Calculated properties

CaC2 [I4/mmm], -3.6% biaxial strain in the (110) plane, other dimensions held
functional: PBE0
computed E_gap: 2.8 eV

WTiO4 [I41md, #109]
functional: MVS
computed E_gap: 0.0 eV

Cu4Ag2PdIn3Sn2 [Pm], +1% uniaxial strain along [001]
functional: r²SCAN
cell volume per atom: 19 Å³/atom

beta-V2O5, (001) biaxial strain, ε = -1%
functional: HSE06+D3(BJ)
computed E_gap: 2.9 eV
experiment: unstrained V2O5 (Pmmn): band gap 2.2 eV

FeAlGe [I4mm]
functional: r2SCAN+SOC
near-Fermi-level density of states (DOS, window half-width ≈ 0.2 eV): 0.182 states/eV per atom
maximum local spin moment: 1.295 Bohr magnetons
maximum magnitude of the site-projected orbital moment: 0.022 Bohr magnetons

La4ScGa3O12 [P-1, #2]
functional: r²SCAN
Debye temperature derived from elastic moduli: 516.1 K

CrAsSiO [Pmma, #51]
functional: PET-OMat-S (machine-learned potential)
remark: without LO-TO splitting
highest Γ-point phonon frequency: 461 cm-1

PbVO3 [P21/m, #11], treated as non-magnetic
functional: r²SCAN
cell volume per atom: 14 Å³/atom
experiment: PbVO3 (P4mm): volume 13.49 Å³/atom (293 K, diffraction)

Fe5Co4Ni [P4/m, #83], applied [100]–[001] shear of +3%
functional: GGA-PBEsol
near-Fermi-level density of states (DOS, window half-width ≈ 0.2 eV): 0.981 states/eV per atom
spin polarisation in the vicinity of the Fermi level: -69.84 %
maximum local spin moment: 2.688 Bohr magnetons
E_strain: 4.418 meV atom⁻¹
shear stress component: 4.279 GPa

AgPbSeF [P4/nmm, #129], (001) biaxial strain, ε = +1%
functional: r²SCAN
cell volume per atom: 20 Å³/atom

Na2SeS [P63mc], -0.8% biaxial strain in the (10-10) plane
functional: vdW-DF2
remark: doubtful
hole effective mass (harmonic mean over directions): 0.780 m_e

LaAgO2 [P63/mmc, #194]
functional: HSEsol
computed smallest direct gap: 4.165 eV

Ba3GeO [Pm-3m, #221], with the lattice vectors of Ba3SnO
functional: r²SCAN
Hill shear modulus: 24.18 GPa
aggregate Young's modulus Y (VRH): 58.46 GPa
single-crystal elastic constant C11: 66.14 GPa
single-crystal elastic constant C12: 17.13 GPa
single-crystal elastic constant C44: 23.96 GPa
Poisson's ratio (Hill): 0.209

ordered PbSe0.5S0.5 [P4/mmm, #123]
functional: CAM-B3LYP
computed E_gap: 3.2 eV
experiment: PbSe0.5S0.5 (alloy, Fm-3m): band gap 0.33 eV (300 K)

GeS3 [P21/m], at 1.5 GPa
functional: rev-vdW-DF2
remark: doubtful: so small a gap may close between the k-points
strong-absorption onset (α = 10 μm⁻¹): 0.665 eV
spectral reflectance at 589 nm: 47.11 %
real part of the complex refractive index at 589 nm: 3.055
Im(ñ) at 589 nm: 2.581
real part of the complex refractive index at 193 nm: 1.585
Im(ñ) at 193 nm: 1.674
experiment: GeS3 (amorphous) at ambient pressure: refractive index 2.113 (at 589 nm)

B3P2As [Pmm2, #25], 4 GPa
functional: TASK
computed smallest direct gap: 1.447 eV

C5H4N2O3Te2 [P-1, #2]
functional: r2SCAN+D4
remark: doubtful: it includes the strain energy of another functional's geometry
formation energy from the elements: -0.3 eV/atom

Zn2GaPN4 [I-4, #82]
functional: HSE
computed E_gap: 3.9 eV

C16H12Se2 [P21/c, #14]
functional: r2SCAN+rVV10
hole effective mass (harmonic mean over directions): 4.098 m_e

Ag4CuNiSn2 [Pm, #6], +1% strain applied along the [100] axis
functional: GGA-PBEsol
near-Fermi-level density of states (DOS, window half-width ≈ 0.2 eV): 0.361 states/eV per atom

NaIn2Cl3 [Immm, #71]
functional: LAK
cell volume per atom: 30 Å³/atom

Ga2AlN2As [P3m1]
functional: RPA@r2SCAN
formation energy from the elements: -0.4 eV/atom

Sr2AgAuBi2 [P-4m2], +2% uniaxial strain along [100]
functional: GGA-PBEsol
cell volume per atom: 30 Å³/atom

Ni3Sn-type Ni3In, 12 GPa
functional: BEEF-vdW
magnetic moment: 0.1 μB per atom

Zr2MnS4 [Fd-3m, #227], ferromagnetic order
functional: SCAN+rVV10
near-Fermi-level density of states (DOS, window half-width ≈ 0.4 eV): 0.479 states/eV per atom
spin polarisation in the vicinity of the Fermi level: -17.01 %
maximum local spin moment: 4.068 Bohr magnetons

Fe3Ir2Ni5 [P3m1, #156], with the lattice vectors of Fe3Co2Ni5
functional: GGA-PBEsol
magnetic moment: 0.8 μB per atom

Pu3Pb [P4mm, #99]
functional: GGA-PBEsol
unit-cell edge length a: 4.590 angstrom
length of lattice vector c: 4.647 angstrom
D_calc: 15.93 g/cm^3
mean nearest-neighbour (NN) spacing: 3.225 angstrom

Cr2TiW2N5 [P3m1, #156]
functional: GGA-PBEsol
computed E_gap: 0.0 eV

Cs2TlAlCl6 [Fm-3m], +1.5% biaxial strain in the (111) plane
functional: r²SCAN
cell volume per atom: 31 Å³/atom

TiPt2Al5 [I4/mmm, #139]
functional: PET-OMAD-S (machine-learned potential)
cell volume per atom: 15 Å³/atom

SrTaNO2 [P4mm, #99]
functional: SCAN
cell volume per atom: 14 Å³/atom

ordered In0.5Al0.5Se0.25S0.75 [C2/m, #12]
functional: DFT-LDA
near-Fermi-level density of states (DOS, window half-width ≈ 0.4 eV): 0.081 states/eV per atom